Calculated properties

In the lab, unstrained NbB (Cmcm) shows a band gap of 0 eV (a metal, no gap). DFT-HSE06 gives CrB-type NbB (space group Cmcm, no. 63) ((001) in-plane biaxial strain of +0.8%) a theoretical band gap of 0.0 eV.